Simulation summary

1. KSbSe2 (space group P-1, no. 2): r²SCAN0 average volume per atom 31.3 Å³/atom; vs lab value: volume 30.48 Å³/atom (diffraction)